Computed values

At the r2SCAN level, ordered Sn0.5Ge2.5N4 (space group R-3m, No. 166) (biaxially strained by -0.8% in the (11-20) plane) shows a volume of 10.4 Å³ per atom.
At the GFN1-xTB (tight binding) level, MoTiS4 (space group P-3m1) (+1.5% biaxial strain in the (0001) plane) (remark: doubtful: it relaxed to a cell whose proportions differ from the given one's by over 8%) shows a volume of 18.0 Å³ per atom.
According to PBEsol, ZrS2 (space group Pbcn, No. 60) has a volume of 21.8 Å³ per atom.
At the PET-OMAD-S (machine-learned potential) level, berthierite (FeSb2S4) (pressurized to 2 GPa) shows a volume of 18.4 Å³ per atom. Experiment gives FeSb2S4 (Pnma) at ambient pressure a volume of 21.65 Å³/atom (diffraction).
According to PBEsol, ordered In0.4Ga0.4Al0.2P (space group R3m, No. 160) has a volume of 22.2 Å³ per atom.
According to SevenNet-0 (machine-learned potential), WV2CrN4 (space group P-3m1, No. 164) has a volume of 9.1 Å³ per atom.
According to PBE, Nb2Pb4C3Ge3 (space group P3m1, No. 156) has a volume of 22.5 Å³ per atom.
According to PBEsol, KLaHfNbO6 (space group F-43m, No. 216) (pressurized to 4.5 GPa) has a volume of 13.0 Å³ per atom.